rubidium chromium fluoride (RbCr₄F₁₃) (I4̄, no. 82) | PBE+U | net magnetization 0.67 μB/atom
Ni₂Pt₂SiGe₃ (Pm, no. 6) | PET-OMat-S (machine-learned potential) | cell volume per atom 15.0 A^3/atom
hexagonal LaCl₃ (P6₃/m, no. 176) | HSE06@PBE | calculated E_g 6.55 eV [expt.: band gap 7.0 eV]
InB2N2Sb (P3m1) | r2SCAN+rVV10 | near-Fermi-level density of states (DOS, window half-width ≈ 0.2 eV) 0.122 states/eV per atom
cobalt silicide (Co₂Si) (P6₃/mmc, no. 194), 6 GPa | DFT-LDA | cell volume per atom 9.9 A^3/atom [expt.: Co2Si (Pnma) at ambient pressure: volume 10.89 Å³/atom (diffraction)]
ZnSnO3 (R3c), -3.6% biaxial strain in the (0001) plane | rev-vdW-DF2 | electron effective mass m* 0.18 m0
GeSc₂SeTe₃, 2D slab | SCAN (remark: doubtful: the gap is so narrow that the bands may be crossed or inverted) | calculated smallest direct gap 0.686 eV
zinc-blende AlAs (F4̄3m, no. 216), under biaxial strain of +1.6% in the (110) plane, other dimensions fixed | GLLB-SC (remark: doubtful) | electron effective mass m* 0.33 m0 [expt.: unstrained AlAs (zincblende, F-43m): electron mass 0.35 m_e (X minimum)]
titanium platinum silicide (TiPtSi) (Pnma, no. 62), cell parameters taken from ZrPtSi | GGA-PBE (remark: doubtful: differences from other cells or methods may come from unequal k-meshes, smearings or other settings; without LO-TO splitting) | highest-frequency Γ mode without LO–TO splitting 362 cm^-1
V5Pd9As7 (Amm2) | GGA-PBE | a 3.740 Å | b 27.08 Å | lattice constant c 6.505 Å
S (P3₂21, no. 154) | HSEsol | calculated smallest direct gap 3.112 eV
PtIrGe (F-43m) | PET-OMat-S (machine-learned potential) | C44 48.26 GPa | Hill-averaged Poisson ratio 0.344 | longitudinal wave speed c_L in a polycrystal 4.343 km s⁻¹ | transverse acoustic velocity v_T in polycrystalline form 2.117 km s⁻¹ | Θ_D (elastic) 278.4 K
Ga3Al2As4Sb (R3m) | SevenNet-l3i5 (machine-learned potential) | cell volume per atom 24.8 A^3/atom
barium calcium arsenide (BaCa₂As₂) (P3̄m1, no. 164) | DFT-LDA | formation enthalpy -1.21 eV per atom
strontium calcium vanadium oxide (Sr₃CaV₂O₉) (P6̄2c, no. 190) | PBE+U | a 5.710 Å | lattice constant c 14.88 Å
Ta5W2C7 (R-3m), at 10 GPa | r2SCAN+D3(BJ)-ATM | near-Fermi-level density of states (DOS, window half-width ≈ 0.4 eV) 0.334 states/eV per atom